Calculations on BaMgTe2O7 (space group Ama2) with HSE06+D3 yield a calculated VBM–CBM gap of 4.09 eV. With DFT-r2SCAN, we obtain for the (021) facet of TmPdGa2 (space group Cmcm) a work function Φ of 3.69 eV. Calculations on In16Ge15OsTe48 (space group P31m) with r²SCAN+rVV10 yield a net magnetization of 0.00 μB/atom. With DFT-r2SCAN, we obtain for YSbO4 (space group P-1) a volume of 12.5 Å3/atom. With r²SCAN+rVV10, we obtain for the neutral point defect V_Te in Nb3Sb2Te5 (space group I-43m) (Te-rich) an E_form of 2.97 eV. Calculations on La2Rh4P3 (space group I-4m2) with DFT-r2SCAN yield a rigidity modulus of 64 GPa and an E of 168 GPa. When CdGeAs2 (I-42d) is measured, the formation enthalpy is -64.8 kJ/mol. Calculations on chalcopyrite CdGeAs2 (space group I-42d) with HSE06+D3 yield a ΔHf of -0.09 eV/atom. With r²SCAN+rVV10, we obtain for Y2GaTe (space group P6_3/mmc) a volume of 27.9 Å3/atom. Calculations on Nd3Au3Sb4 (space group I-43d) with HSE06+D3 (remark: 4f levels left out) yield a calculated VBM–CBM gap of 0.87 eV. Calculations on Sc2Ti3O9 (space group C2/m) (gap: HSE06, wavelength: 589, thickness: 500) with r²SCAN+rVV10 with independent particles and HSE06's gap, at 589 nm yield a refractive index n at 589 nm (below the direct band gap) of 2.37 and a double refraction at 589 nm (if that is longer than the direct-gap wavelength) of 0.136. With DFT-r2SCAN, we obtain for Dy3Cu4Sn4 (space group Immm) a theoretical density of 9.00 g/cm^3, a signed distance to the hull of all other phases (positive above) of -10 meV/atom and a Fermi-level density of states of 0.19 per eV per atom. With DFT-r2SCAN, we obtain for monoclinic fergusonite-type HoNbO4 a ΔHf of -3.49 eV/atom. Calculations on the point defect B_i in MgAl6O10 (space group Cm) with DFT-r2SCAN (remark: may include the filling of a band) yield a binding energy of a single interstitial B atom of -8.44 eV. With DFT-r2SCAN, we obtain for the (112) facet of Zr4SiAs (space group P4/mcc) a surface energy γ of 1.90 J/m². Calculations on the (111) facet of Co3Ni9P4 (space group P1) with DFT-r2SCAN yield a r2SCAN-calculated hydrogen adsorption energy ΔE_H of -0.65 eV, a DFT-r2SCAN CO adsorption energy of -1.917 eV and a difference in adsorption energy (H minus CO) at the r2SCAN level of 1.27 eV. With DFT-HSE06, we obtain for Ga4SnO8 (space group C2/m) a calculated smallest direct band-gap energy Eg,dir of 4.09 eV. With DFT-r2SCAN, we obtain for the (001) facet of CaGaN (space group P4/nmm) (remark: on (001), next to Ca and N) an E_ads(dissociated H2, adjacent fragments, r2SCAN) of 0.02 eV. Calculations on Ba3Bi5 (space group Fdd2) with DFT-r2SCAN yield a net magnetization of 0.00 μB/atom. Calculations on kesterite Ag2ZnGeS4 (space group I-4) (face: (1 1 0)) with a search for surface states (r²SCAN) yield a calculated energy range of the band gap covered by surface states of 0.00 eV, a calculated in-gap extent of occupied surface states above the bulk VBM of 0.00 eV and a calculated extent of unoccupied surface states into the band gap of 0.00 eV. With r²SCAN+rVV10, we obtain for the (100) facet of Au3(NO2)4(NO3)16As (space group P-1) a surface energy γ of 0.30 J/m². Calculations on Nb3Te4 (space group P63/m) with r²SCAN+rVV10 yield a net magnetization of 0.00 μB/atom. Calculations on the (11-21) surface of TmAgPb (space group P-62m) with DFT-r2SCAN yield a surface energy γ of 0.97 J/m². Calculations on wakefieldite (YVO4) with DFT-r2SCAN yield a ΔHf of -3.30 eV/atom. Calculations on half-Heusler MgCuBi (space group F-43m) with DFT-r2SCAN yield a bulk modulus of 64 GPa. Calculations on CaMg2F6 (space group P4_2/mnm) with DFT-r2SCAN yield a volume of 12.4 Å3/atom. Calculations on AgSbTeO6 (space group Imma) with DFT-r2SCAN yield a calculated VBM–CBM gap of 0.62 eV. Experiment gives MgZn3Te4 (alloy, F-43m) a band gap of 2.4 eV (UV-vis-NIR transmittance). Calculations on MgZn3Te4 (space group P-4m2) with G0W0 with spin-orbit coupling yield a calculated VBM–CBM gap of 2.57 eV. Calculations on MgFe48Sn15 (space group Fmm2) with DFT-r2SCAN yield a volume of 14.1 Å3/atom. Calculations on interstitial Cd in Ru2Ge3 (space group P-4c2) with DFT-r2SCAN (remark: may include the filling of a band) yield a binding energy of a single interstitial Cd atom of -3.44 eV. With GW (G0W0 from r²SCAN), we obtain for ordered Mg0.4Cd0.6S (space group I-4m2) (start: r²SCAN) a calculated VBM–CBM gap of 3.36 eV. Calculations on the (114) surface of NiZnAl4 (space group I4/mcm) (no spin) with DFT-r2SCAN yield a surface energy γ of 1.29 J/m². With r²SCAN+D3, we obtain for Bi2Te3 (space group R-3m) a calculated offset of the lowest direct gap above the band gap Eg in a free-standing single layer of 0.19 eV, an ionisation energy of a free-standing layer of 5.61 eV, a vacuum level offset ΔE_vac between the two sides of an isolated layer of 0.00 eV, a calculated band gap shift of the free-standing single layer relative to the bulk of 0.59 eV and a net magnetic moment per unit area of a freestanding monolayer of 0 μB per nm².